We ran AM05 on Cu2BiMnSe4 (space group I-42m) and found that its D(E) averaged from about 0.2 eV below to about 0.2 eV above E$_F$ is 0.364 states/eV per atom, its DOS spin polarization near E$_F$ is 91.72 % and its largest on-site spin moment is 3.742 Bohr magnetons.
We ran DFT-r2SCAN on ordered Hf$_{0.5}$Zr$_{0.5}$Si (space group P4/mmm, #123) (uniaxial strain ∥ [100]: +3%) and found that its D(E) averaged from about 0.2 eV below to about 0.2 eV above E$_F$ is 0.198 states/eV per atom, its average Fermi velocity is 4.269 10⁵ m/s, its strain energy is 4.732 meV per atom and its applied uniaxial stress (σ > 0 for tension) is 2.767 GPa.
We ran DFT-HSE06 on Ta3PbC (space group Cmcm) and found that its lowest zone-center optical phonon frequency (negative if imaginary) is 75.21 cm^-1.
We ran DFT-PBEsol on Ir$_4$ErMg (space group F$\bar{4}$3m, #216) and found that its mass per unit volume is 15.85 g cm⁻³, its ⟨d$_{NN}$⟩ is 2.758 Å, its unit-cell parameter a is 7.384 Å and its average Er-site bond length (16 nearest neighbors) is 3.096 Å.
We ran TASK on LiCe₂RuO₆ (lithium cerium ruthenium oxide) (space group C2/m) and found that its largest on-site spin moment is 1.150 Bohr magnetons.
When NbPd2Au (space group R-3m) is calculated with DFT-r2SCAN, the atomic volume is 16.3 Å3/atom.
We ran HSE12s+SOC on ordered CoGa$_{0.8}$Al$_{0.2}$ (space group P4/mmm, #123) (+1.5% strain along [110], no Poisson relaxation) (remark: doubtful: the cells may be in different spin or electronic states, so their differences needn't come from the stated change) and found that its D(E) averaged from about 0.2 eV below to about 0.2 eV above E$_F$ is 0.262 states/eV per atom.
When Ir$_2$FeZn (space group Fm$\bar{3}$m, #225) is calculated with DFT-PBEsol, the single-crystal elastic constant C12 is 220.7 GPa, the single-crystal elastic constant C44 is 151.5 GPa, the largest on-site spin moment is 3.077 Bohr magnetons, the polycrystalline Poisson's ratio ν (Hill average) is 0.325, the longitudinal acoustic velocity (polycrystalline average) is 5.000 km/s and the isotropic aggregate V$_S$ is 2.546 km/s.
We ran DFT (LDA) on MnCl$_3$ (space group R$\bar{3}$, #148) and found that its atomic volume is 20.2 Å3/atom.
When V6Ga2C (space group P4/mmm) is calculated with BEEF-vdW, the ΔH$_f$ is -0.28 eV per atom.
We ran DFT-PBEsol on Al$_4$Ni$_3$CoMn$_8$ (space group P$\bar{4}$3m, #215) (uniaxial strain ∥ [110]: +1.6%) (remark: doubtful) and found that its atomic volume is 11.5 Å3/atom.
We ran DFT-PBEsol on Ti$_3$La$_4$O$_{12}$ (space group R$\bar{3}$, #148) (biaxial ε$_∥$ = -0.8%, (0001) plane) and found that its electron effective mass m* is 1.63 m_0.
When A15 AuTa$_3$ (uniaxial strain ∥ [110]: +2.4%) is calculated with DFT-r2SCAN, the mass per unit volume is 17.22 g cm⁻³, the ⟨d$_{NN}$⟩ is 2.686 Å, the shortest bond length from Ta to its first coordination sphere is 2.601 Å, the distance from Ta to its farthest first-shell neighbor is 3.272 Å and the average transverse strain is -0.890 %.
We ran DFT-PBEsol on Al$_6$N$_2$P$_3$As (space group P3m1, #156) (biaxial ε$_∥$ = +2%, (0001) plane) and found that its strain energy is 7.595 meV per atom and its avg. in-plane stress (+ = tension) is 3.525 GPa.
We ran r2SCAN+rVV10 on cubic TaPb$_2$ScO$_6$ (space group Fm$\bar{3}$m, #225) and found that its computed electronic band gap is 3.01 eV.
When InPtNb (space group P$\bar{6}$2m, #189) is calculated with DFT-PBEsol, the ΔH$_f$ is -0.32 eV per atom.
When CoCu$_2$S$_3$ (space group Pmmn, #59) is calculated with DFT-r2SCAN, the unit-cell parameter a is 3.743 Å, the b-axis lattice constant is 11.22 Å, the c-axis length is 5.108 Å, the mass per unit volume is 4.369 g cm⁻³, the ⟨d$_{NN}$⟩ is 2.148 Å and the shortest bond length from Cu to its first coordination sphere is 2.230 Å.
When CaH$_2$S$_2$ (space group P$\bar{3}$m1, #164) is calculated with vdW-DF, the computed minimum direct energy gap is 4.096 eV.
When orthorhombic perovskite MoSrO$_3$ (space group Imma, #74) (biaxial ε$_∥$ = -1.6%, (001) plane) is calculated with HSE03, the computed electronic band gap is 0.00 eV.
When CdNaF$_3$ (space group R3c, #161) is calculated with DFT-PBEsol (remark: doubtful), the c-axis length is 15.03 Å.
We ran DFT-HSE06 on AlLiO$_2$ (space group P6$_3$/mmc, #194) and found that its atomic volume is 9.7 Å3/atom. In the lab, AlLiO2 (P41212) shows a volume of 10.43 Å³/atom (345 K, diffraction).
We ran DFT-PBEsol on MnLi$_2$SiSe$_4$ (space group I$\bar{4}$2m, #121) and found that its atomic volume is 22.6 Å3/atom.
When Lu$_2$NO (space group Fd$\bar{3}$m, #227) is calculated with DFT-r2SCAN, the atomic volume is 13.1 Å3/atom.
When ordered PbSe$_{0.8}$Te$_{0.2}$ (space group P$\bar{6}$m2, #187) is calculated with DFT-r2SCAN (remark: doubtful: it includes the strain energy of another functional's geometry), the energy relative to the P3m1 ordering is -0.465 meV per atom.
When CdPbF$_4$ (space group P4/mmm, #123) (pressure: 20 GPa) is calculated with DFT-HSE06 (remark: doubtful), the hole conductivity effective mass (directional harmonic mean) is 2.059 m_0.
We ran HSE06+BSE on HfBi$_2$CaO$_6$ (space group R3, #146) (pressure: 8 GPa) and found that its spectral reflectance at 589 nm is 19.23 % and its index of refraction at 589 nm is 2.562.
We ran GW (G₀W₀@r2SCAN) on AlGaSrS$_4$ (space group P4/nbm, #125) and found that its computed minimum direct energy gap is 4.882 eV.
When AgLaCa (space group I4mm, #107) is calculated with DFT-PBEsol, the D(E) averaged from about 0.2 eV below to about 0.2 eV above E$_F$ is 1.265 states/eV per atom, the average Fermi velocity is 2.868 10⁵ m/s, the modulus of rigidity (Hill average) is 16.47 GPa, the Hill Young's modulus E$_H$ is 42.38 GPa, the single-crystal elastic constant C11 is 49.34 GPa and the single-crystal elastic constant C12 is 24.52 GPa.
We ran DFT-HSE06 on CdPbSe$_2$ (space group Amm2, #38) (remark: doubtful: so small a gap may close between the k-points) and found that its computed electronic band gap is 0.03 eV.
We ran WC on SnMn$_3$Ge$_2$ (space group P6/mmm, #191) and found that its magnetic moment is 0.94 μ_B/atom.
When V2MoS4Se2 (space group P3m1) is calculated with OFR2, the computed electronic band gap is 0.00 eV.
When A15 Nb$_3$Si (biaxial ε$_∥$ = -2.25%, (001) plane) is calculated with OFR2, the atomic volume is 15.9 Å3/atom. In the lab, unstrained Nb3Si (Pm-3m) shows a volume of 18.79 Å³/atom (diffraction).